[EAM (force field)] purple plague (AuAl2), +0.8% biaxial strain parallel to (110): energy relative to the unstrained cell = -4.224 meV/atom, mean in-plane stress, positive in tension = -3.791 GPa
[DFT (PBEsol)] γ-Mg2SiO4: mean electron effective mass = 0.38 electron masses
[DFT (PBEsol)] cubic TiC, +1.6% biaxial strain parallel to (001): density = 4.903 g/cm³, mean distance to the nearest neighbour = 2.132 Å, shortest distance from C to its first shell of neighbours = 2.132 Å, longest distance from C to its first shell of neighbours = 2.181 Å, strain normal to the (001) plane = -0.701 % [lab value: unstrained TiC (fcc, Fm-3m): density = 4.94 g/cm³]
[DFT (PBEsol)] TlYS2 [R-3m] (remark: without LO-TO splitting): highest zone-center phonon frequency = 266 cm⁻¹
[DFT (PBEsol)] ScInN2 [P-4m2], +1.2% uniaxial strain along [001]: energy relative to the unstrained cell = 0.440 meV/atom, uniaxial stress, positive in tension = 0.879 GPa
[PET-MAD-S 1.6 (machine-learned potential)] rutile ZnF2 [P42/mnm]: volume = 11.5 Å³ per atom [lab value: volume = 11.56 Å³/atom (293 K, diffraction)]
[DFT (PBEsol)] infinite-layer CaCuO2, -1% biaxial strain parallel to (100): resistivity at 300 K = 6.2 μΩ cm
[DFT (PBEsol)] B2 CuPd [Pm-3m]: density = 10.87 g/cm³, mean distance to the nearest neighbour = 2.565 Å, lattice constant a = 2.962 Å, mean distance from the Cu site to its 8 nearest neighbours = 2.565 Å [lab value: a = 2.96 Å (β, cP2)]